Computed values

HSE06 run on trigonal In₅GaN₆ [P3m1], -1% [112̄0] uniaxial strain finished: computed direct band gap = 0.832 eV
LDA run on V₂MoO₈, 2D sheet, +1% uniaxial strain along the shortest lattice vector finished: computed direct band gap = 1.702 eV
GW (G0W0@PBE) run on Ba2ZrTiO6 [Fm-3m], +3% uniaxial strain along [001], other dimensions held finished: computed direct band gap = 3.704 eV
PBE+D3(BJ) run on rhombohedral In₂GaAl₂N₅ [R3m], -1.2% isotropic strain within the (0001) plane finished: computed direct band gap = 0.836 eV
HSE06@PBE run on orthorhombic Ge₂SeTe [Pmn2₁], under +1.12% shear between [001] and [010] finished: computed direct band gap = 0.975 eV
r2SCAN run on zinc-blende ZrC finished: computed direct band gap = 0.743 eV
LDA run on hexagonal PbZnS₂ [P6̄m2] finished: computed direct band gap = 0.577 eV
LDA run on tetragonal PbTiO3 [P4mm] finished: computed direct band gap = 2.790 eV
TASK run on wurtzite GaP [P6₃mc], -1.5% isotropic strain within the (0001) plane finished: computed direct band gap = 2.518 eV [measured: GaP (P63mc): band gap 2.19 eV (nanostructure, film, 10 K, photoluminescence excitation)]
HSE06 run on CuGaCl4 [Cmmm], at 6 GPa finished: computed direct band gap = 1.873 eV
PBE0 run on orthorhombic CdTiO₃ [Imma] finished: computed direct band gap = 4.217 eV [measured: CdTiO3 (Pnma): band gap 2.8 eV (powder, diffuse reflectance)]
PBE+D3(BJ) run on tetragonal MgGeAs₂ [I4̄2d] finished: computed direct band gap = 0.625 eV